First-principles data

| compound | symmetry | system | theory | remark | result | experimental value |
|---|---|---|---|---|---|---|
| AlHf | P-6m2, no. 187 | - | vdW-DF-cx | - | electronic density of states near the Fermi level (within about 0.2 eV) 1.055 states/eV per atom; average Fermi velocity 3.808 10⁵ m/s | - |
| VTa4TiC4 | C2/m, no. 12 | +2% biaxial (001) strain at constant perpendicular cell length | DFT-PBE | - | electronic density of states near the Fermi level (within about 0.2 eV) 0.276 states/eV per atom | - |
| 3R-silver nickelate | R-3m, no. 166 | - | DFT-PBE | - | electronic density of states near the Fermi level (within about 0.2 eV) 0.521 states/eV per atom; average Fermi velocity 2.260 10⁵ m/s; spin polarization near the Fermi level 76.83 %; maximum local spin moment 0.736 Bohr magnetons | AgNiO2 (2H delafossite, charge-ordered tripled cell, P6322): ordered moment 1.552 μB (for Ni, 4 K, neutron powder diffraction) |
| NbCrS2Se2 | P2/m, no. 10 | uniaxial strain ε = +2.4% along [010] | DFT (LDA) | - | electronic density of states near the Fermi level (within about 0.2 eV) 0.506 states/eV per atom; spin polarization near the Fermi level 19.13 %; maximum local spin moment 2.161 Bohr magnetons | - |
| NbTiCa2O6 | P4/mmm, no. 123 | - | DFT-PBEsol | - | electronic density of states near the Fermi level (within about 0.2 eV) 0.195 states/eV per atom | - |
| AgNb | R-3m, no. 166 | - | DFT-r2SCAN | - | electronic density of states near the Fermi level (within about 0.2 eV) 0.829 states/eV per atom; average Fermi velocity 6.114 10⁵ m/s; total-energy difference E − E_Pmma 18.92 meV/atom | - |
| NiAs-type titanium arsenide | P63/mmc, no. 194 | - | DFT-PBEsol | - | electronic density of states near the Fermi level (within about 0.2 eV) 0.794 states/eV per atom; average Fermi velocity 3.041 10⁵ m/s | - |
| AgCu2Ge | Pm | on the lattice of AgCu2Sn | DFT-r2SCAN | - | electronic density of states near the Fermi level (within about 0.2 eV) 0.284 states/eV per atom | - |
| GaCuCs2Cl6 | Fm-3m, no. 225 | - | DFT-PBEsol | doubtful | electronic density of states near the Fermi level (within about 0.2 eV) 0.100 states/eV per atom | - |
| IrTe2 | P-3m1 | -1.5% biaxial strain in the (11-20) plane | rev-vdW-DF2 | - | electronic density of states near the Fermi level (within about 0.2 eV) 0.635 states/eV per atom; average Fermi velocity 5.226 10⁵ m/s; strain-induced change in total energy 3.225 meV/atom; direction-averaged in-plane stress σip (positive for tension) -1.470 GPa | - |
| ZrAu | Pm-3m | on the lattice of TiAu | DFT-r2SCAN | - | electronic density of states near the Fermi level (within about 0.2 eV) 1.049 states/eV per atom; average Fermi velocity 4.656 10⁵ m/s | - |
| TiVO4 | I-4m2 | +2.4% biaxial strain in the (110) plane | DFT-PBEsol | - | electronic density of states near the Fermi level (within about 0.2 eV) 0.537 states/eV per atom; spin polarization near the Fermi level 92.07 %; maximum local spin moment 0.761 Bohr magnetons; strain-induced change in total energy 7.834 meV/atom; direction-averaged in-plane stress σip (positive for tension) 4.772 GPa | - |
| SRO (SrRuO3) | Imma, no. 74 | - | DFT-r2SCAN | - | electronic density of states near the Fermi level (within about 0.2 eV) 0.258 states/eV per atom; spin polarization near the Fermi level -99.22 %; maximum local spin moment 1.142 Bohr magnetons | SrRuO3 (perovskite, Pnma): ordered moment 1.4 μB (for Ru, neutron diffraction) |
| Ta3Ge2Si | P-3m1, no. 164 | - | AM05 | - | electronic density of states near the Fermi level (within about 0.2 eV) 0.649 states/eV per atom | - |
| indium (In) | P63/mmc, no. 194 | initial structure: P63/mmc | DFT-PBEsol | doubtful | electronic density of states near the Fermi level (within about 0.2 eV) 0.456 states/eV per atom; average Fermi velocity 10.39 10⁵ m/s | - |
| ordered W0.8Mo0.2 | Fmmm, no. 69 | -1.5% biaxial (100) strain at constant perpendicular cell length | DFT-PBE | - | electronic density of states near the Fermi level (within about 0.2 eV) 0.494 states/eV per atom; strain-induced change in total energy 16.39 meV/atom; direction-averaged in-plane stress σip (positive for tension) -10.98 GPa | - |
| Ni4FeLa | P-6m2, no. 187 | (11-20) biaxial strain, ε = +1.2% | DFT-PBEsol | - | electronic density of states near the Fermi level (within about 0.2 eV) 1.027 states/eV per atom; spin polarization near the Fermi level -58.84 %; maximum local spin moment 2.539 Bohr magnetons; strain-induced change in total energy 2.948 meV/atom; direction-averaged in-plane stress σip (positive for tension) 2.902 GPa | unstrained Ni4FeLa (alloy, P6/mmm): ordered moment 2.11 μB (for Fe, 20 K, neutron powder diffraction) |
| Os3LuB2 | P6/mmm, no. 191 | (10-10) biaxial strain, ε = +0.8% | r2SCAN+SOC | - | electronic density of states near the Fermi level (within about 0.2 eV) 0.518 states/eV per atom | - |
| Sn2AsBr | Amm2, no. 38 | - | r2SCAN+rVV10 | doubtful | electronic density of states near the Fermi level (within about 0.2 eV) 0.085 states/eV per atom | - |
| In4Cu | I4/mmm, no. 139 | - | RPBE | - | electronic density of states near the Fermi level (within about 0.2 eV) 0.392 states/eV per atom | - |
| tetragonal Nb4N3 | - | (001) biaxial strain, ε = -1.2% | DFT-PBEsol | - | electronic density of states near the Fermi level (within about 0.2 eV) 0.395 states/eV per atom; strain-induced change in total energy 8.148 meV/atom; direction-averaged in-plane stress σip (positive for tension) -9.392 GPa | - |
| InAgRe2 | P4/mmm, no. 123 | with the lattice vectors of Re2AgAl | DFT-PBE | - | electronic density of states near the Fermi level (within about 0.2 eV) 0.877 states/eV per atom; average Fermi velocity 3.978 10⁵ m/s | - |
| D022 titanium trialuminide | I4/mmm, no. 139 | - | DFT-PBE | - | electronic density of states near the Fermi level (within about 0.2 eV) 0.436 states/eV per atom | - |
| InAu2Sb3 | P3m1 | - | DFT-PBE | - | electronic density of states near the Fermi level (within about 0.2 eV) 0.573 states/eV per atom | - |
| Sn2Cu2AuNi3 | Pm, no. 6 | (001) biaxial strain, ε = +2.4% | DFT-PBEsol | - | electronic density of states near the Fermi level (within about 0.2 eV) 0.540 states/eV per atom; strain-induced change in total energy 9.423 meV/atom; direction-averaged in-plane stress σip (positive for tension) 4.476 GPa | - |
| CoGe2NiSi4 | Pm, no. 6 | with the lattice vectors of CoPt2NiSi4 | MS2 | - | electronic density of states near the Fermi level (within about 0.2 eV) 0.443 states/eV per atom | - |
| HfTiGeSi3 | C2 | +1% uniaxial strain along [100], other dimensions held | DFT-r2SCAN | - | electronic density of states near the Fermi level (within about 0.2 eV) 0.321 states/eV per atom | - |
| ZnCoFe2 | P4/mmm, no. 123 | with the lattice vectors of Fe2CoAl | revTPSS | - | electronic density of states near the Fermi level (within about 0.2 eV) 0.509 states/eV per atom; average Fermi velocity 3.622 10⁵ m/s; spin polarization near the Fermi level -57.57 %; maximum local spin moment 2.598 Bohr magnetons | - |
| cuprostibite (dicopper antimonide) | - | - | AM05 | - | electronic density of states near the Fermi level (within about 0.2 eV) 0.283 states/eV per atom | - |
| MoGe | P213, no. 198 | with the lattice vectors of RuGe | DFT-PBE | - | electronic density of states near the Fermi level (within about 0.2 eV) 0.701 states/eV per atom | - |
| PtRh | R-3m, no. 166 | +3.38% shear, axes [0001] and [11-20] | DFT-PBEsol | - | electronic density of states near the Fermi level (within about 0.2 eV) 1.687 states/eV per atom; average Fermi velocity 4.314 10⁵ m/s; strain-induced change in total energy 6.174 meV/atom; shear stress 4.070 GPa | - |
| WZrK2O6 | P4/mmm, no. 123 | +1.5% shear, axes [110] and [001] | DFT-r2SCAN | - | electronic density of states near the Fermi level (within about 0.2 eV) 0.088 states/eV per atom; strain-induced change in total energy 0.761 meV/atom; shear stress 1.211 GPa | - |